Calculated properties

Task: estimate the r2SCAN+U result for the (10-10) surface of 4H-BaMnO3 [P63/mmc].
Answer: ionization potential 4.25 eV

Q: What does r2SCAN meta-GGA give for Cu₂Se₂SnTe₂Zn [C2, #5]?
A: The net magnetization is 0.00 μB/atom.

Q: What does r2SCAN+rVV10 give for As₈In₇PdS₃₂ [C2, #5]?
A: The calculated density is 3.50 g/cm³, the energy above the convex hull of competing phases is 116 meV per atom and the cohesive energy is 3.30 eV atom⁻¹.

Q: What does r2SCAN meta-GGA give for the (10-11) surface of Ba2BiSbO6 [R-3]?
A: The E_surf is 0.77 J m⁻².

Q: What does r2SCAN+rVV10 give for MnV2O5 [Cmcm]?
A: The mean atomic volume is 11.2 Å³ per atom.

Task: estimate the DFT (PBEsol) result for the (210) surface of B2 IrAl [Pm-3m].
Answer: E_surf 2.46 J m⁻²

Q: What does r2SCAN+rVV10 give for Hf₂InNb [P4/mmm, #123]?
A: The formation energy from the elements is -0.19 eV atom⁻¹.

Q: What does r2SCAN meta-GGA give for Eu₂H₅Os [I4mm, #107]?
A: The elongation of the equilibrium crystal shape is 1.01, the Wulff shape flatness is 1, the Wulff-averaged surface energy is 0.605 J m⁻², the energy of formation of a 5 nm nanocrystal is -0.499 eV atom⁻¹ and the sphericity (Wulff construction) is 0.85.

Q: What does r2SCAN+rVV10 give for SrZrO3 [Pnma]?
A: The K0 is 163 GPa.
In the lab, it shows a bulk modulus of 157 GPa (powder, quoted from McKnight et al. and Knight and Bull).

Task: estimate the r2SCAN+rVV10 result for K₅O₄Sc [Pmmn, #59].
Answer: elongation of the equilibrium crystal shape 1, Wulff shape flatness 1.34, percentage of total facet area from the dominant form in the equilibrium morphology 38 %, Wulff-averaged surface energy 0.49 J m⁻², energy of formation of a 5 nm nanocrystal -1.881 eV atom⁻¹ and sphericity (Wulff construction) 0.899

Task: estimate the r2SCAN meta-GGA result for Ni47Cu16Sn [I4/mmm].
Answer: calculated density 9.33 g/cm³, energy above the convex hull of competing phases 63 meV per atom, cohesive energy 4.39 eV atom⁻¹ and D(EF) 0.77 per eV per atom

Q: What does r2SCAN meta-GGA give for the (001) surface of GaLa₅Sn₂ [I4/mcm, #140]?
A: The work function φ is 3.00 eV.

Q: What does RPBE give for OSc₆Zr₂ [C2/m, #12] (compare: mixture)?
A: The volume calculated with the RPBE functional is 22.12 Å³ per atom, the RPBE formation energy is -0.569 eV atom⁻¹ and the highest RPBE on-site magnetic moment is 0.00 Bohr magnetons.

Q: What does r2SCAN meta-GGA give for Pd₂Te [Cmc2₁, #36]?
A: The formation energy from the elements is -0.28 eV atom⁻¹.

Q: What does r2SCAN meta-GGA give for In₆LaNi₃ [Pmmn, #59]?
A: The formation energy from the elements is -0.37 eV atom⁻¹.

Task: estimate the r2SCAN meta-GGA result for the (21̄1̄2) surface of FeGe₃Mn₄ [P3̄1m, #162].
Answer: E_surf 1.27 J m⁻²

Q: What does r2SCAN+rVV10 give for BaSrPrNbO6 [P21] (remark: 4f levels left out)?
A: The calculated bandgap energy is 3.61 eV.

Q: What does r2SCAN meta-GGA give for Cd31TiSe32 [Pm-3m]?
A: The calculated density is 6.86 g/cm³, the energy above the convex hull of competing phases is 99 meV per atom, the cohesive energy is 2.54 eV atom⁻¹ and the D(EF) is 0.06 per eV per atom.

Q: What does r2SCAN meta-GGA give for the (130) surface of Ga₂Pd₈Te [Imma, #74]?
A: The work function φ is 4.72 eV.

Task: estimate the the study of adsorption in HSE06+D4 (starting from r2SCAN+D4's structures) result for the (0001) surface of Bi₄CdTe₇ [P3̄m1, #164].
Answer: CO adsorption energy (HSE06+D4) -0.24 eV

Q: What does r2SCAN meta-GGA give for Hf₂Mn₃Nb [Amm2, #38]?
A: The formation energy from the elements is -0.10 eV atom⁻¹.

Q: What does r2SCAN+rVV10 give for Na₂O₇Se₂ [P1̄, #2]?
A: The modulus of rigidity (G) is 17 GPa and the elastic modulus is 44 GPa.

Task: estimate the DD-RSH-CAM result for KCOF3 [P21/c].
Answer: calculated bandgap energy 12.80 eV

Task: estimate the r2SCAN+rVV10 result for InSbTe₃ [R3m, #160].
Answer: modulus of rigidity (G) 11 GPa and elastic modulus 29 GPa